Calculated properties

| compound | space group | functional | formation energy per atom [eV per atom] | expt. |
|---|---|---|---|---|
| monoclinic TlMn(SeO4)2 | C2/m | r2SCAN meta-GGA | -1.02 | - |
| monoclinic Pm2MnCl8 | C2/m | r2SCAN+U+rVV10 | -2.35 | - |
| orthorhombic Cu3Ag | Cmmm | r2SCAN meta-GGA | 0.10 | - |
| monoclinic Ag3Pd3IrO8 | C2/m | r2SCAN meta-GGA | -0.46 | - |
| tetragonal Ba2HfO2S2 | I4/mmm | r2SCAN meta-GGA | -2.93 | - |
| monoclinic K2Os3O5Cl7 | C2/c | r2SCAN meta-GGA | -1.24 | - |
| tetragonal CuIr2O6 | P42/mnm | r2SCAN+U | -0.90 | - |
| tetragonal Y2PdGa7 | P4mm | r2SCAN meta-GGA | -0.58 | - |
| C18H22Cl4N10O3Re2 | C2/m | r2SCAN+rVV10 | -0.19 | - |
| tetragonal NbCoSi | P4/nmm | r2SCAN meta-GGA | -0.65 | - |
| KBe2InF8 | C2/m | r2SCAN meta-GGA | -3.21 | - |
| triclinic C14H15BrO4S | P-1 | r2SCAN+rVV10 | -0.23 | - |
| tetragonal MgFe4Sn6 | I-42m | r2SCAN meta-GGA | 0.14 | - |
| trigonal BaMnPuO6 | P-31c | r2SCAN+U | -2.54 | - |
| orthorhombic CsAgSe4 | P212121 | r2SCAN+rVV10 | -0.48 | - |
| triclinic Ce(NH3)3Cl3 | P-1 | r2SCAN+rVV10 | -1.00 | - |
| hexagonal Sc2Ru12Si7 | P-6 | r2SCAN meta-GGA | -0.56 | - |
| triclinic C10H13NO5 | P-1 | r2SCAN+rVV10 | -0.45 | - |
| monoclinic Cs2CoMnSe4 | C2/c | r2SCAN+rVV10 | -0.95 | - |
| Rb3ThNp3Se8 | C2/m | r2SCAN+rVV10 | -1.79 | - |
| monoclinic PdAu3Ga2 | C2/m | r2SCAN meta-GGA | -0.23 | - |
| Y6Si2BiTe3 | C2/m | r2SCAN+rVV10 | -1.35 | - |
| trigonal LiInVCl6 | P-31c | r2SCAN+U | -1.60 | - |
| V3Mo3Ru | P21/m | r2SCAN meta-GGA | -0.18 | - |
| monoclinic Na3Li2ReO6 | C2/m | r2SCAN meta-GGA | -1.99 | - |
| orthorhombic Sc7C2Sb3 | Cmmm | r2SCAN meta-GGA | -0.90 | - |
| triclinic C16H16Cl2N2O3 | P-1 | r2SCAN+rVV10 | -0.18 | - |
| cubic K6BaCl8 | Fm-3m | r2SCAN+rVV10 | -2.39 | - |
| orthorhombic Ag8GeS6 | Pmn21 | r2SCAN meta-GGA | -0.23 | Ag8GeS6 (Pna21): formation enthalpy -287.9 kJ/mol (powder, 298 K, EMF with Ag4RbI5 solid electrolyte) |
| Ca2NiRh3Ga4 | P-4m2 | r2SCAN meta-GGA | -0.68 | - |
| Tl3CdMn2Cl9 | P-3m1 | r2SCAN+U+rVV10 | -1.40 | - |
| orthorhombic Ca3ZnAl4O10 | Pca21 | r2SCAN meta-GGA | -3.13 | - |